{"formula": "orthorhombic In2AlBP4", "sg": "Amm2, no. 38", "xc": "GFN1-xTB (tight binding)", "average volume per atom [Å^3/atom]": 21}
{"formula": "Ba5Ga6", "sg": "P-6m2", "xc": "r2SCAN", "average volume per atom [Å^3/atom]": 31}
{"formula": "L12 NiPt3", "sg": "Pm-3m, no. 221", "xc": "PBEsol", "average volume per atom [Å^3/atom]": 14}
{"formula": "tetragonal BeTl2GeTe4", "sg": "I-42m, no. 121", "case": "I-42m ordered phase, 100% dissimilar pairs", "xc": "r2SCAN", "average volume per atom [Å^3/atom]": 31}
{"formula": "gamma-GeTe", "sg": "Pnma", "xc": "r2SCAN+rVV10", "average volume per atom [Å^3/atom]": 27, "observed": "GeTe (Fm-3m): volume 26.81 Å³/atom (diffraction)"}
{"formula": "monoclinic KH3NBr", "sg": "P2_1, no. 4", "xc": "PBEsol", "average volume per atom [Å^3/atom]": 20}
{"formula": "monoclinic Ca2NiN2", "sg": "C2/m, no. 12", "xc": "HSE06", "average volume per atom [Å^3/atom]": 15, "observed": "Ca2NiN2 (I4/mmm): volume 15.56 Å³/atom (297 K, diffraction)"}
{"formula": "SiMnSe4", "sg": "C2/m", "case": "-1% biaxial strain in the (100) plane", "xc": "r2SCAN+rVV10", "average volume per atom [Å^3/atom]": 21}
{"formula": "tetragonal Pd12AuSn3", "sg": "P4/mmm, no. 123", "xc": "PET-OMat-S (machine-learned potential)", "average volume per atom [Å^3/atom]": 16}
{"formula": "Nb4GaC2Sb", "sg": "P-6m2", "case": "at 3 GPa", "xc": "TM", "average volume per atom [Å^3/atom]": 15}
{"formula": "hexagonal Sc3Pd2Sn4", "sg": "P-6, no. 174", "xc": "rMS-RPBEl", "average volume per atom [Å^3/atom]": 21}
{"formula": "Hf6GeAs2", "sg": "P-62m", "case": "P-62m order with 42% unlike pairs", "xc": "PET-MAD-S 1.6 (machine-learned potential)", "average volume per atom [Å^3/atom]": 19}
{"formula": "monoclinic MnRh2SeO8", "sg": "P2/m, no. 10", "xc": "MACE-MPA-0 (machine-learned potential)", "remark": "doubtful", "average volume per atom [Å^3/atom]": 11}
{"formula": "orthorhombic Ba2SrY3Ag3Al3", "sg": "Imm2, no. 44", "xc": "r2SCAN", "average volume per atom [Å^3/atom]": 28}
{"formula": "monoclinic MnFeCo3Ni2Pd", "sg": "C2/m, no. 12", "xc": "r2SCAN", "average volume per atom [Å^3/atom]": 12}
{"formula": "orthorhombic TaB", "sg": "Pnma, no. 62", "xc": "r2SCAN+SOC", "average volume per atom [Å^3/atom]": 11, "observed": "TaB (Cmcm): volume 11.21 Å³/atom (diffraction)"}